Calculated properties

(10-10) Pb6S5Se surface [P-3m1], 7.4 Å thick layer by HSE06@PBE → calculated band gap Eg 1.55 eV
BiSbTe3 [R3m], 2D form, 2L by r²SCAN+D4 (remark: doubtful) → E_vac − E_CBM 4.33 eV
Ti2WN3 [C2/m] by PBE → mean atomic volume 9.8 Å³/atom
SnMoS2Se2 [P3m1], Sb substituting for Sn, 1 in 4 by PBE+D3(BJ) → DOS near EF (about ±0.4 eV) 0.229 states/eV per atom
ordered GeS0.25Te0.75 [Cm] by PET-MAD-S 1.6 (machine-learned potential) → E_form -0.06 eV/atom
In3Al2PAs4 [R3m] by PBE → single-crystal elastic constant C44 26.75 GPa, Poisson's ratio (Voigt–Reuss–Hill average) 0.272, empirically estimated Vickers hardness 4.636 GPa, longitudinal sound velocity vl (polycrystalline) 4.628 km s⁻¹, vt (polycrystal) 2.590 km s⁻¹, θD from the mean sound velocity 288.1 K
(11-20) Ga2NP surface [P3m1], 3.5 Å thick layer by r²SCAN → calculated minimum vertical band gap 2.629 eV
(001) Rb5H4Cl surface [I4/mmm], 6.2 Å thick layer by r²SCAN → ionization potential (IP) 3.76 eV
rutile tin dioxide, neutral oxygen-site vacancy (V_O), (001)-oriented, in-plane biaxial strain of +3%, supercell size 24 atoms by LDA → average outward displacement of the defect's nearest neighbors -0.035 Å, largest atomic shift in the host crystal 0.097 Å
In4BrClI2 [Cm] by PET-OMat-S (machine-learned potential) → E_form -0.73 eV/atom
ordered Ge0.25Si0.75C [R3m] by GFN1-xTB (tight binding) → mean atomic volume 11.5 Å³/atom
(110) ordered RuGe0.5Si0.5 surface [P4/mmm], 6.3 Å thick layer by rVV10 → DOS near EF (about ±0.2 eV) 0.589 states/eV per atom
WMoS3Se [R3m] by HSE06@PBE → calculated widest band gap in the vicinity of the Fermi level 1.229 eV, calculated gap between the highest occupied and lowest unoccupied levels 1.229 eV
3R-zirconium dichloride, 2D form, 5L by HSE06@PBE (remark: doubtful) → E_vac − E_CBM 2.69 eV
MnB2 [P6/mmm], Zr substituting for Mn, 1 in 8 by MACE-MPA-0 (machine-learned potential) → substitution energy -0.49 eV
ZrTiN [Cmmm], (010) surface, 7.7 Å film by PBE → γ_surf 2.40 J m⁻²
CuGaI4 [C2/m], Si substituting for Ga, 16.7% Si by PBE+D3(BJ) → unit-cell parameter a 13.53 Å, lattice constant b 3.964 Å, lattice parameter c 6.963 Å, doped-site bond distance d_avg, averaged over the 6 nearest neighbours 2.874 Å, relative change in volume per atom 0.089 %
ordered PdSi0.25Ge0.75 [R3] by r²SCAN (remark: doubtful: it includes the strain energy of another functional's geometry) → E_form -0.27 eV/atom
Ba2ScTaO6 [Pmm2] by PBEsol → calculated widest band gap in the vicinity of the Fermi level 1.151 eV, calculated gap between the highest occupied and lowest unoccupied levels 1.151 eV; vs lab value: Ba2ScTaO6 (Fm-3m): band gap 4.66 eV (powder, diffuse reflectance)
(110) CoCu3 surface [P4/mmm], 7.0 Å thick layer by PBEsol → mean nearest-neighbor separation 2.422 Å, extent of the slab's atomic coordinates along the surface normal 5.309 Å, shortest nearest-neighbor distance 2.311 Å
(100) C49 titanium disilicide surface [Cmcm], 5.3 Å thick layer by optB88-vdW → DOS near EF (about ±0.2 eV) 0.840 states/eV per atom
Ba2Ca2TiRuO8 [Amm2] by PBEsol → total magnetic moment per atom 0.14 μB/atom
(110) Na2LiGaAs2 surface [Cmce], 4.6 Å thick layer by LDA → E_vac − E_CBM 3.05 eV
CsI [Fm-3m], (110) surface, 10.8 Å film by HSE06@PBE → E_vac − E_CBM 1.38 eV; vs lab value: CsI (Pm-3m): electron affinity 0.1 eV